First-principles data

formula, symmetry, case, lab value, theory, remark, result
cubic magnesium gadolinium oxide MgGd3O, Pm-3m, -, -, MACE-MPA-0 (machine-learned potential), not the ground state, polycrystalline longitudinal sound velocity 4.036 km/s; transverse wave speed c_T in a polycrystalline solid 2.215 km/s; θ_D from the mean sound velocity 256.6 K
rhombohedral titanium selenide Ti2Se3, R-3c, -, -, PET-OMat-S (machine-learned potential), -, volume 21 Å³ per atom
beta-rubidium silanide, -, -, -, r²SCAN, -, calculated band-gap energy 2.3 eV
trigonal potassium scandium niobium oxide K3ScNb2O8, P-3m1, in the unit cell of K3LuNb2O8, -, r²SCAN, -, mean NN distance 2.050 angstrom; average distance from the Sc site to its 6 nearest neighbors 2.140 angstrom
rhombohedral Ge3Bi2Se2Te4, R3m, -, -, LDA+SOC, doubtful: it includes the strain energy of another functional's geometry, formation energy per atom -0.1 eV atom⁻¹
GaSe, C2/m, -, GaSe (phase not stated): formation enthalpy = -158.99 kJ/mol (298 K), r2SCAN+D3(BJ), -, formation energy per atom -0.7 eV atom⁻¹
Ba3Ca, Pm-3m, -, -, GGA-PBEsol, -, volume 54 Å³ per atom
rhombohedral NaNCO, R3m, -, volume = 13.93 Å³/atom (diffraction), PBE0, -, volume 14 Å³ per atom
tetragonal indium aluminum nitride InAl2N3, I-4m2, "biaxially strained by +1% in the (001) plane, cell otherwise fixed", -, revPBE0, -, calculated lowest direct bandgap 3.565 eV
B1 aluminum nitride, -, -2.4% equibiaxial strain in (001), unstrained AlN (P63mc): volume = 10.43 Å³/atom (diffraction), mBEEF, -, volume 8 Å³ per atom
orthorhombic intermetallic HfNb2Mn, Immm, -, -, HSE, -, calculated band-gap energy 0.0 eV
monoclinic SnHg2Te2Se2, P2, at 6 GPa, -, r²SCAN, -, cell length a 5.887 angstrom; lattice constant b 5.737 angstrom; cell length c 5.880 angstrom; mass density 7.801 g/cm³; mean NN distance 2.615 angstrom; average distance from the Hg site to its 4 nearest neighbors 2.689 angstrom
hexagonal sodium hexafluorotitanate (Na2TiF6), P-62m, in the unit cell of Na2ZrF6, -, r²SCAN, without LO-TO splitting, ω_max(Γ) 498 cm^-1
trigonal PdTaTe3S, P3m1, -, -, rVV10, -, bulk modulus B_0 40 GPa
triclinic GaInAs2O8, P-1, in the unit cell of InGaSb2O8, -, r²SCAN, -, mean NN distance 1.913 angstrom; average distance from the As site to its 6 nearest neighbors 1.924 angstrom
orthorhombic intermetallic Mg6La4CuAg, Fmm2, -, -, PBEsol+D3(BJ), -, calculated band-gap energy 0.0 eV
orthorhombic barium magnesium sulfide BaMg2S3, Immm, -, -, PET-OMat-S (machine-learned potential), -, volume 24 Å³ per atom
tetragonal ordered InP0.8Sb0.2, I-4m2, -, -, PET-OMAD-S (machine-learned potential), -, volume 27 Å³ per atom
tetragonal intermetallic TiRuAuSn, I-4m2, -, -, PET-OMAD-S (machine-learned potential), -, lowest zone-center optical phonon frequency (negative if imaginary) 86.37 cm^-1
Mn5Al, P4/mmm, -, -, HSE, doubtful: it includes the strain energy of another functional's geometry, formation energy per atom 0.3 eV atom⁻¹
monoclinic scandium(III) telluride (Sc2Te3), C2/c, -, -, vdW-DF3-opt1, -, density of states within about 0.2 eV of the Fermi energy 0.043 states/eV per atom
orthorhombic calcium tin fluoride Ca3SnF2, Cmcm, -0.8% equibiaxial strain in (001), -, PBE0+SOC, -, calculated lowest direct bandgap 2.003 eV
orthorhombic Al2CuPt2Zr3Mg, Amm2, -, -, PET-OMat-S (machine-learned potential), -, lowest zone-center optical phonon frequency (negative if imaginary) 101.2 cm^-1
cubic intermetallic NaSrCdBi, F-43m, -, -, mBJ, -, calculated lowest direct bandgap 0.211 eV